{"compound": "In₂Y₄O", "space_group": "P2₁/m", "system": "-1% biaxial strain in the (001) plane", "method": "MACE-MPA-0 (machine-learned potential)", "atomic volume [Å³ per atom]": 26.1}
{"compound": "Ga₄InHgSe₈", "space_group": "P-42m", "method": "BLYP", "remark": "doubtful: it relaxed to a cell whose proportions differ from the given one's by over 8%", "atomic volume [Å³ per atom]": 30.2}
{"compound": "Sr2Bi2O7", "space_group": "C2/m", "method": "SCAN+rVV10", "atomic volume [Å³ per atom]": 19.3}
{"compound": "W₂Nb₅", "space_group": "R-3m", "method": "DFT-r2SCAN", "atomic volume [Å³ per atom]": 17.3}
{"compound": "niobium diarsenide", "space_group": "C2/m", "system": "started as C2", "method": "PET-OMat-S (machine-learned potential)", "atomic volume [Å³ per atom]": 18.6, "experiment": "volume 18.01 Å³/atom (295 K, diffraction)"}
{"compound": "C₁₀H₄F₂O₂S", "space_group": "Pnma", "method": "r2SCAN+D3(BJ)", "atomic volume [Å³ per atom]": 11.1, "experiment": "volume 11.22 Å³/atom (120 K, diffraction)"}
{"compound": "Nb₂SiC", "space_group": "P6₃/mmc", "system": "+1% biaxial strain in the (0001) plane", "method": "PET-OMAD-S (machine-learned potential)", "atomic volume [Å³ per atom]": 13.9}
{"compound": "CoIr₅", "space_group": "Amm2", "system": "spins parallel", "method": "AM05", "atomic volume [Å³ per atom]": 13.4}
{"compound": "Pb₂GeCdTe₄", "space_group": "Cmmm", "method": "DFT-r2SCAN", "atomic volume [Å³ per atom]": 31.4}
{"compound": "Pt3Te2", "space_group": "R32", "method": "DFT-r2SCAN", "atomic volume [Å³ per atom]": 21.3}
{"compound": "Al₃CoW₂", "space_group": "R-3m", "method": "DFT-PBEsol", "atomic volume [Å³ per atom]": 13.5}
{"compound": "stannic fluoride", "space_group": "C2/c", "method": "vdW-DF-cx", "atomic volume [Å³ per atom]": 11.5, "experiment": "SnF4 (I4/mmm): volume 13.01 Å³/atom (diffraction)"}
{"compound": "c-sodium tetrathioantimonate", "method": "DFT-r2SCAN", "atomic volume [Å³ per atom]": 23.1, "experiment": "Na3SbS4 (P-421c): volume 23.39 Å³/atom (diffraction)"}
{"compound": "Al₂Ti₅C₃", "space_group": "R-3m", "system": "+1% uniaxial strain along [11-20]", "method": "DFT-PBEsol", "atomic volume [Å³ per atom]": 13.0}
{"compound": "sodium monoxide", "space_group": "R-3m", "method": "DFT-HSE06", "atomic volume [Å³ per atom]": 17.2, "experiment": "Na2O (Fm-3m): volume 14.25 Å³/atom (diffraction)"}
{"compound": "MgCuZn2O4", "space_group": "I-42m", "method": "BEEF-vdW", "atomic volume [Å³ per atom]": 12.4}
{"compound": "Ge5Si10C", "space_group": "P3m1", "system": "-1% biaxial strain in the (0001) plane", "method": "DFT-r2SCAN", "atomic volume [Å³ per atom]": 19.4}
{"compound": "PbCdSeTe", "space_group": "P4/nmm", "method": "DFT-PBEsol", "atomic volume [Å³ per atom]": 28.4}
{"compound": "FeNi", "space_group": "Pm-3m", "method": "DFT-r2SCAN", "atomic volume [Å³ per atom]": 11.5, "experiment": "FeNi (P4/mmm): volume 11.49 Å³/atom (diffraction)"}
{"compound": "RhFeO₄", "space_group": "I4₁md", "method": "DFT-PBEsol", "atomic volume [Å³ per atom]": 9.4}
{"compound": "CsCl-type CoSi", "space_group": "Pm-3m", "system": "-4.5% biaxial strain in the (001) plane", "method": "DFT-PBEsol", "atomic volume [Å³ per atom]": 10.4}
{"compound": "Ag₈Au", "space_group": "I4/mmm", "method": "PET-MAD-S 1.6 (machine-learned potential)", "atomic volume [Å³ per atom]": 17.5}
{"compound": "Ag₃PdSc₄", "space_group": "P4/mmm", "method": "DFT-HSE06", "atomic volume [Å³ per atom]": 19.7}
{"compound": "Bi₂AgS₃F", "space_group": "P2₁/m", "method": "PBEsol+D3", "atomic volume [Å³ per atom]": 20.4}